Computed values

Within DFT (r2SCAN), TaSnSe4 [P2/m, #10] (remark: doubtful: it includes the strain energy of another functional's geometry) is found to have a formation energy from the elements of -0.6 eV atom⁻¹.

An atomically thin sheet of MoSeTe [P-3m1, #164] (4 ML) was studied in PBE0@PBE, where its IP equals 4.6 eV.

The (111) surface of Mo [Im-3m] (4.5 Å film) was studied in DFT (PBEsol) (remark: doubtful), where its work function Φ equals 4.0 eV. In the lab, it shows a work function of 4.4 eV (single crystal, (111) face, thermionic emission).

Within GLLB-SC, an atomically thin sheet of Ge2Sb2S5 [P-3m1, #164] (1L nanosheet) is found to have a calculated minimum direct band gap of 1.174 eV.

Within PW91, a (11-20)-oriented TiSiC2 surface [P3m1, #156] (slab thickness = 4.9 Å) is found to have an E_vac − E_CBM of 3.8 eV.

a (110)-oriented zinc blende CoN surface (slab thickness = 7.5 Å) was studied in DFT (PBE), where its D(E) averaged from about 0.2 eV below to about 0.2 eV above E_F equals 0.767 states/eV per atom.

An atomically thin sheet of HfSSe [P3m1, #156] (1L nanosheet) was studied in DFT (LDA), where its E_vac − E_CBM equals 5.3 eV.

Within PET-OMat-S (machine-learned potential), Nb2WCN2 [Amm2, #38] is found to have a wavenumber of the lowest-lying optical phonon at the Brillouin zone centre (negative if imaginary) of 214.9 cm^-1.

The (100) surface of In2AlAs2Sb [Imm2] (8.5 Å film) was studied in PW91, where its E_vac − E_CBM equals 3.9 eV.

The (100) surface of In2TeS [Pmn21] (4.2 Å film) was studied in DFT (PBEsol), where its surface energy γ equals 0.2 J/m^2.

a (11-20)-oriented LiNbS3 surface [R-3, #148] (slab thickness = 9.2 Å) was studied in DFT (PBEsol), where its calculated minimum direct band gap equals 0.873 eV.

Within DFT (PBE), a sheet of Ge6Te5S is found to have an IP of 4.3 eV.

Within revPBE+D3(BJ), a (11-20)-oriented Zn2SSe surface [R3m, #160] (slab thickness = 5.9 Å) is found to have a calculated energy band gap of 2.2 eV.

Within DFT (PBEsol), Cs2MnH6 [Fm-3m, #225] (remark: doubtful) is found to have a maximum atom-resolved spin moment of 2.344 μB.

A (100) film of GaAlO3 (about 12 Å thick (on the ordered crystal's own axes), with In for the outermost Al) was studied in DFT (PBE), where its E_vac − E_CBM equals 4.1 eV.

A Zn_Cd center in CdS [P-3m1, #164] (1 out of 18) was studied in DFT (PBE), where its a-axis length equals 3.861 Å, its c-axis lattice parameter equals 6.435 Å, its average distance from the impurity site to the 6 nearest atoms equals 2.661 Å and its relative change in volume per atom equals -1.051 %.

a (110)-oriented CsKO surface [F-43m, #216] (slab thickness = 11.7 Å) was studied in DFT (r2SCAN), where its calculated energy band gap equals 1.4 eV.

EuAg2Au3 [P6/mmm, #191] was studied in DFT (PBE) (remark: doubtful: it includes the strain energy of another functional's geometry), where its energy of mixing ΔE_mix (reference states: EuAu5 and EuAg5, both in space group P6/mmm) equals -12.30 meV atom⁻¹.

Within hybrid DFT (HSE06), Rb2ZnNiCl6 [P-3m1, #164] is found to have a maximum atom-resolved spin moment of 1.594 μB.

Within DFT (PBEsol), a (11-20)-oriented NbAl surface [P-6m2, #187] (slab thickness = 8.8 Å) (remark: doubtful) is found to have a D(E) averaged from about 0.2 eV below to about 0.2 eV above E_F of 0.885 states/eV per atom.

a (100)-oriented InGaAlSb3 surface [Imm2, #44] (slab thickness = 11.1 Å) was studied in PET-MAD-S 1.6+D3(BJ) (machine-learned potential), where its surface energy γ equals 0.7 J/m^2.

A Zr_Ti center in β-TiCl3 (1 out of 6) was studied in PET-OMat-S (machine-learned potential) (remark: doubtful: it includes the strain energy of another functional's geometry), where its substitution energy equals -0.6 eV.

A neutral Sb vacancy in half-Heusler NiMnSb [F-43m] (24-atom cell, from the pure elements) was studied in DFT (r2SCAN) (remark: doubtful: it includes the strain energy of another functional's geometry), where its energy of formation equals 4.0 eV.

a (100)-oriented tetragonal ZrO2 surface (slab thickness = 3.6 Å) was studied in HSE06@PBE, where its E_vac − E_CBM equals 1.9 eV. Experiment gives ZrO2 (phase not stated) an electron affinity of 2.07 eV.

Within HSE06@PBE, GaAlN2 [Pmc21] is found to have a calculated widest DOS gap near the Fermi level E_F of 4.345 eV and a calculated occupied-unoccupied gap of 4.345 eV.

A Se_S center (site 1 of 4) in Ta3NbS8 [Pmm2, #25] (1 out of 16) was studied in PET-OMAD-S (machine-learned potential) (remark: doubtful: it includes the strain energy of another functional's geometry), where its substitution energy equals 0.4 eV.

A sheet of AgAlCl4 [C2/m] (1 layer) was studied in PBE+D3(BJ), where its cleaving energy equals 0.2 J/m^2.

An atomically thin sheet of Bi2InSbS6 [Cm, #8] (2 ML) was studied in PBE+D3(BJ), where its average nearest-neighbor distance equals 2.567 Å, its geometric thickness (center to center of the outermost atoms) equals 15.72 Å and its avg. interlayer spacing equals 8.844 Å.

a (010)-oriented VRuO4 surface [P21/c, #14] (slab thickness = 9.5 Å) was studied in DFT (PBE), where its work function Φ equals 5.2 eV.

Nb4S3Se2Te3 [Pm, #6] was studied in DFT (LDA), where its D(E) averaged from about 0.4 eV below to about 0.4 eV above E_F equals 0.703 states/eV per atom.

a (100)-oriented AuPS4 surface [I-4, #82] (slab thickness = 9.8 Å) was studied in DFT (r2SCAN), where its E_vac − E_CBM equals 5.3 eV.

a (110)-oriented PbSnTe2 surface [P4/mmm, #123] (slab thickness = 12.7 Å) was studied in DFT (r2SCAN), where its average nearest-neighbor distance equals 2.996 Å, its film thickness (nucleus to nucleus) equals 9.890 Å and its minimum nearest-neighbour distance equals 2.929 Å.